Simulation summary

When ordered MgSn₀.₅Si₀.₅O₃ (R3, No. 146) is calculated with GGA-PBE, the formation energy is -2.33 eV/atom.

When PtSSe (P3̄m1, No. 164) is calculated with PBE+D3(BJ) (remark: doubtful), the density of states within about 0.2 eV of the Fermi level is 0.170 states/eV per atom.

When SnPtS₂Se₂ (Pm, No. 6) (under 4 GPa pressure) is calculated with DFT-LDA, the volume is 19.1 Å³/atom.

When CaCu5-type ThNi₅ is calculated with r²SCAN (remark: doubtful: it includes the strain energy of another functional's geometry), the formation energy is -0.36 eV/atom. Measurements on it find a formation enthalpy of -208.8 kJ/mol (high-temperature direct synthesis calorimetry).

When ordered Na₀.₅Li₀.₅TaO₂ (P3̄m1, No. 164) is calculated with PET-MAD-S 1.6 (machine-learned potential), the lowest optical phonon at the zone centre (negative if imaginary) is 56.00 cm⁻¹.

We ran TPSS on SrNb₂C₂ (P2/m, No. 10) (biaxially strained by -1% in the (010) plane) and found that its density of states within about 0.2 eV of the Fermi level is 0.480 states/eV per atom.

When L10-ordered FePt (+1% biaxial (001) strain at constant perpendicular cell length) is calculated with GGA-PBE, the density of states within about 0.2 eV of the Fermi level is 0.699 states/eV per atom, the mean Fermi velocity is 4.855 10⁵ m/s, the spin polarisation near the Fermi level is -44.43 %, the largest spin moment on one atom is 2.961 μB, the energy relative to the unstrained cell is 3.797 meV/atom and the mean in-plane stress, positive in tension is 4.123 GPa. As measured, FePt (P4/mmm) has an ordered moment of 2.8 μB (for Fe, by neutron diffraction, on a bulk sample).

We ran vdW-DF-cx on ZrSi₃C₂Ge₂ (P3m1, No. 156) and found that its volume is 15.3 Å³/atom.

When B2 AlPd (+1.6% uniaxial deformation along [110]) is calculated with MEAM (force field) (remark: without LO-TO splitting), the highest zone-center phonon is 267 cm-1.

We ran PBE0@PBE on GeSiO4 (Pc) (+1.5% biaxial strain in the (001) plane) and found that its calculated smallest direct gap is 7.493 eV.

We ran MS2 on SnSiC2 (I-42d) (remark: doubtful: it includes the strain energy of another functional's geometry) and found that its formation energy is 0.28 eV/atom.

When ordered RbGeCl₁.₅I₁.₅ (Pmmm, No. 47) is calculated with LAK (remark: doubtful: the gap is so narrow that the bands may be inverted), the hole mass (harmonic mean over directions) is 0.051 m_e.

When Pb₃HfZr₂O₉ (Cmmm, No. 65) is calculated with HSE06@PBE, the calculated band gap is 3.52 eV.

We ran GGA-PBE on TaVMoSi₆ (P2, No. 3) (biaxially strained by +1.2% in the (001) plane) and found that its longest distance from Si to its first shell of neighbours is 3.301 Å and its strain normal to the (001) plane is -0.548 %.

We ran GGA-PBEsol on ordered Cd₀.₅Hg₀.₅S₀.₅Te₀.₅ (P3m1, No. 156) (biaxially strained by -2% in the (0001) plane) and found that its calculated band gap is 0.00 eV.

When Li₄V₃Co₃O₁₂ (F222, No. 22) is calculated with r²SCAN, the largest spin moment on one atom is 2.530 μB.

We ran PET-OMat-S (machine-learned potential) on Ag₂ZnC₄N₄S₄ (C2/c, No. 15) (-0.75% uniaxial deformation along [100]) and found that its energy relative to the unstrained cell is 0.082 meV/atom and its uniaxial stress, positive in tension is -0.150 GPa.

We ran DFT-LDA on GaAl3N4 (P3m1) (+1.6% uniaxial strain along [0001]) and found that its lattice constant a is 3.100 Å, its lattice constant c is 10.17 Å, its density is 4.054 g/cm³, its mean distance to the nearest neighbour is 1.895 Å, its shortest distance from Al to its first shell of neighbours is 1.888 Å and its longest distance from Al to its first shell of neighbours is 1.903 Å.

When SnGe5N8 (R-3m) is calculated with PET-OMat-S (machine-learned potential) (remark: without LO-TO splitting), the highest zone-center phonon is 763 cm-1.

We ran GGA-PBEsol on ThCoGa₄ (Cmcm, No. 63) (-4.5% uniaxial deformation along [001]) (remark: doubtful: the k-mesh, or the interpolation on it, may be too coarse) and found that its density of states within about 0.4 eV of the Fermi level is 0.419 states/eV per atom.

We ran GGA-PBE on MgIn3 (Pm-3m) and found that its volume is 25.4 Å³/atom.

We ran PET-OMat-S (machine-learned potential) on Cu₃In₄ (I4/mmm, No. 139) (biaxially strained by +1.5% in the (100) plane) and found that its volume is 20.3 Å³/atom.

When ordered PtIn₁.₅Al₀.₅ (Cmmm, No. 65) is calculated with GGA-PBE, the calculated band gap is 0.00 eV.

When a two-dimensional structure of Mn₂PSbS₆ (lattice parameters set to Mn₂PAsS₆ values) is calculated with GGA-PBE, the largest spin moment on one atom is 2.050 μB.

We ran GGA-PBE on Fe2Pd3Ag3 (P4mm) (on the lattice of Fe2Co3Ag3) and found that its mean distance to the nearest neighbour is 2.636 Å and its mean distance from the Pd site to its first shell of neighbours is 2.670 Å.

We ran PET-OMat-S (machine-learned potential) on Mo (P6/mmm) and found that its volume is 16.0 Å³/atom. Measurements on Mo (Im-3m) find a volume of 15.59 Å³/atom (diffraction).

We ran PET-OMat-S (machine-learned potential) on BaHg₂P₂ (P3̄m1, No. 164) and found that its bulk modulus is 46 GPa.

When θ-Al₂Cu (I4/mcm, No. 140) (biaxially strained by +1% in the (001) plane) is calculated with GGA-PBEsol, the strain normal to the (001) plane is -0.722 %.

When VMoSe₂ (P3̄m1, No. 164) is calculated with MACE-MPA-0 (machine-learned potential), the elastic constant C44 is 131.6 GPa and the Poisson's ratio (Hill average) is 0.270.

When CuSn₃O₄ (P4mm, No. 99) (under 6 GPa pressure) is calculated with r2SCAN+rVV10, the change in volume is -10.69 %.

We ran HSE06@PBE on Cd₅Pb₃Te₈ (Cm, No. 8) (lattice parameters set to Cd₅Hg₃Te₈ values) and found that its calculated smallest direct gap is 1.442 eV.

When VOF (R3̄m, No. 166) is calculated with r²SCAN, the magnetic moment is 0.67 μB/atom.